Calculated properties

Crystal & Symmetry & Case & Theory & Result & experimental value \\
\hline
PtNiAl3 & P3m1 & - & DFT-r2SCAN & lattice constant a 4.109 Å; lattice parameter c 5.049 Å & - \\
ordered MoSe1.5Te0.5 & P3m1 & Bi on the Se site (site 3 of 3), under -1.5% of biaxial strain in the (0001) plane, 1 in 12 & PBE+D3(BJ) & lattice constant a 3.281 Å; lattice parameter c 13.30 Å; average distance from the dopant site to its 3 nearest neighbors 2.846 Å; ΔV/V (per-atom volumes) 1.944 % & - \\
wurtzite AlP & P63mc & Sn substituting for Al, 25% Sn & DFT (LDA) & lattice constant a 3.872 Å; lattice parameter c 6.662 Å; average distance from the dopant site to its 4 nearest neighbors 2.595 Å; ΔV/V (per-atom volumes) 7.615 % & - \\
ordered GaTe0.5Se0.5 & - & 2D sheet & DFT-PBE & lattice constant a 3.981 Å; ⟨dNN⟩ 2.536 Å; thickness between the outermost atoms 4.903 Å; average distance d_avg from Se to the 3 nearest atoms 2.547 Å & - \\
WZrS3Se & P3m1 & - & r2SCAN+D3(BJ) & lattice constant a 3.392 Å; lattice parameter c 12.45 Å & - \\
In2Ga2AsSb3 & P1 & - & DFT-r2SCAN & lattice constant a 4.393 Å; b lattice parameter 7.644 Å; lattice parameter c 7.658 Å & - \\
SrCa2F6 & - & (110) slab, about 10 Å thick ({111} on the underlying cubic axes) & DFT-PBE & lattice constant a 6.904 Å; b lattice parameter 11.90 Å; ⟨dNN⟩ 2.400 Å; thickness between the outermost atoms 8.159 Å & - \\
ordered Hf0.5Zr0.5Si & Pmc2_1 & - & DFT-PBEsol & lattice constant a 3.766 Å; b lattice parameter 5.240 Å; lattice parameter c 6.888 Å; theoretical density 7.963 g cm⁻³; ⟨dNN⟩ 2.578 Å; min. internuclear distance 2.454 Å & - \\
inverse spinel magnesium orthotitanate & Imma & - & DFT-PBE & lattice constant a 5.985 Å; b lattice parameter 6.018 Å; lattice parameter c 8.541 Å & - \\
LiBeAs & P4/nmm & - & DFT-PBE & lattice constant a 3.755 Å; lattice parameter c 6.214 Å & a = 3.749, c = 6.219 Å (ZrSiS type, single crystal, X-ray diffraction) \\
Ag2CuAl2 & Immm & - & DFT-PBE & lattice constant a 2.982 Å; b lattice parameter 3.922 Å; lattice parameter c 13.59 Å; theoretical density 6.962 g cm⁻³; ⟨dNN⟩ 2.674 Å; min. internuclear distance 2.623 Å & - \\
WMoN2 & P3m1 & S substituting for N (site 3 of 4), 1 in 16 & DFT-PBEsol & lattice constant a 2.858 Å; lattice parameter c 11.50 Å; average distance from the dopant site to its 6 nearest neighbors 2.290 Å; ΔV/V (per-atom volumes) 2.707 % & - \\
ordered SnS1.25Se0.75 & R3m & - & DFT-PBE & lattice constant a 7.571 Å; lattice parameter c 18.75 Å; theoretical density 4.667 g cm⁻³; ⟨dNN⟩ 2.639 Å; average distance d_avg from Se to the 3 nearest atoms 2.737 Å & - \\
ordered GaSe0.5S0.5 & - & 2D sheet & DFT-PBE & lattice constant a 3.749 Å; b lattice parameter 9.910 Å; thickness between the outermost atoms 3.402 Å & - \\
HfZrN2 & P4/nmm & Sn substituting for Hf (site 1 of 2), 12.5% Sn & DFT-PBEsol & lattice constant a 3.207 Å; lattice parameter c 18.24 Å; average distance from the dopant site to its 6 nearest neighbors 2.289 Å; ΔV/V (per-atom volumes) 1.360 % & - \\
monoclinic Li2ZrO3 & C2/c & - & DFT-PBE & lattice constant a 5.446 Å; b lattice parameter 9.076 Å; lattice parameter c 5.451 Å & a = 5.427, b = 9.031, c = 5.423 Å (powder X-ray diffraction, on the paper's own axes) \\
Cd2STe & P3m1 & Mn substituting for Cd (next to 3 S and 1 Te), under +3% of biaxial strain in the (0001) plane (on the ordered crystal's own axes), 1 in 18 & DFT-PBEsol & lattice constant a 4.477 Å; lattice parameter c 6.915 Å; average distance from the dopant site to its 4 nearest neighbors 2.565 Å; ΔV/V (per-atom volumes) -0.622 % & - \\
ordered Ge0.5Si0.5C & P3m1 & - & DFT-PBEsol & lattice constant a 3.159 Å; lattice parameter c 10.36 Å & - \\
TiTaSi4 & C2/m & - & DFT-r2SCAN & lattice constant a 13.80 Å; b lattice parameter 3.528 Å; lattice parameter c 7.166 Å; theoretical density 6.494 g cm⁻³; ⟨dNN⟩ 2.492 Å; conventional unit-cell parameter β 90.07 ° & - \\
Hf4AuZn & C2/m & - & DFT-PBEsol & lattice constant a 11.82 Å; b lattice parameter 3.219 Å; lattice parameter c 6.397 Å; theoretical density 13.84 g cm⁻³; ⟨dNN⟩ 2.904 Å; conventional unit-cell parameter β 105.7 ° & - \\
ordered Hf0.5Ti0.5N & P4/mmm & W on the Hf site, 25% W & DFT (LDA) & lattice constant a 3.052 Å; lattice parameter c 4.316 Å; average distance from the dopant site to its 6 nearest neighbors 2.156 Å; ΔV/V (per-atom volumes) -1.923 % & - \\
Ta2WMoC4 & Amm2 & - & DFT-PBEsol & lattice constant a 2.952 Å; b lattice parameter 5.687 Å; lattice parameter c 10.25 Å & - \\
tetragonal rutile tin dioxide & - & - & DFT-PBEsol & lattice constant a 4.769 Å; lattice parameter c 3.213 Å & a = 4.74, c = 3.19 Å (rutile) \\
CuIn2Al3O8 & P1 & - & DFT-PBE & lattice constant a 3.269 Å; b lattice parameter 5.744 Å; lattice parameter c 8.703 Å & - \\
CsOs2O6 & I4_1/amd & K on the Cs site, 1 in 4 & DFT-PBEsol & lattice constant a 7.177 Å; lattice parameter c 10.15 Å; average distance from the dopant site to its 6 nearest neighbors 3.104 Å; ΔV/V (per-atom volumes) -0.643 % & - \\
ordered In0.25Al0.75As & I4/mmm & Ge on the Al site (site 2 of 2), 1 in 12 & DFT-PBEsol & lattice constant a 5.378 Å; lattice parameter c 10.75 Å; average distance from the dopant site to its 6 nearest neighbors 2.680 Å; ΔV/V (per-atom volumes) 0.266 % & - \\
IrPtSi2 & Pmn2_1 & As on the Si site (site 1 of 2), 1 in 16 & DFT-PBE & lattice constant a 3.609 Å; b lattice parameter 5.479 Å; lattice parameter c 6.068 Å; average distance from the dopant site to its 8 nearest neighbors 2.650 Å; ΔV/V (per-atom volumes) 0.812 % & - \\
silicon-III & - & substitutional B, 1 in 32 & DFT-PBE & lattice constant a 6.589 Å; average distance from the dopant site to its 4 nearest neighbors 2.067 Å; ΔV/V (per-atom volumes) -2.983 % & - \\
MgCdSn2O6 & R3 & Ga on the Sn site (site 1 of 2), 1 in 8 & DFT-PBEsol & lattice constant a 5.368 Å; lattice parameter c 14.38 Å; average distance from the dopant site to its 6 nearest neighbors 2.031 Å; ΔV/V (per-atom volumes) -1.398 % & - \\
TiSnS4 & - & Cl on the S site (next to 1 Sn and 2 Ti) in a sheet, under -3% of biaxial strain in its plane, 1 in 24 & DFT-PBE & lattice constant a 3.446 Å; b lattice parameter 6.117 Å; thickness between the outermost atoms 3.024 Å; average distance from the dopant site to its 3 nearest neighbors 2.669 Å; areal strain based on area per atom 0.000 % & - \\
AlGa2As3 & Imm2 & - & DFT-PBE & lattice constant a 4.059 Å; b lattice parameter 12.18 Å; lattice parameter c 5.738 Å & - \\
ordered W0.5Mo0.5O2 & P-6m2 & - & PBE+D3(BJ) & lattice constant a 2.817 Å; lattice parameter c 10.00 Å & - \\